Computed values

r²SCAN run on Al3Pt2 (P-3m1), -1.2% uniaxial strain along [0001] finished: cell parameter a = 4.220 Å, c-axis lattice parameter = 5.132 Å, density = 9.884 g/cm3, average nearest-neighbour interatomic distance = 2.496 Å, min. Al–1NN distance = 2.475 Å, distance from Al to its farthest first-shell neighbor = 3.034 Å; vs observed: unstrained Al3Pt2 (Ni2Al3 type, P-3m1): a = 4.207, c = 5.173 Å (powder XRD with LaB6 standard); unstrained Al3Pt2 (phase not stated): density 9.862 g/cm³ (phase stable below 1794 K, X-ray)
SOGGA11 run on MnNi2Sb (P4/mmm), on the lattice of MnNi2As finished: magnetization M = 0.0 μB per atom; vs observed: unstrained MnNi2Sb (Fm-3m): saturation moment per atom 0.825 μB
PBEsol run on NaRhS2 (R3m) finished: CBM effective mass = 0.33 m₀
PBEsol+DMFT run on VZrInAl (P4mm) finished: largest persistent d-electron local moment in the paramagnet = 0.725 μB, largest instantaneous d-electron local moment = 2.088 μB, quasiparticle mass enhancement factor m*/m_b = 1.395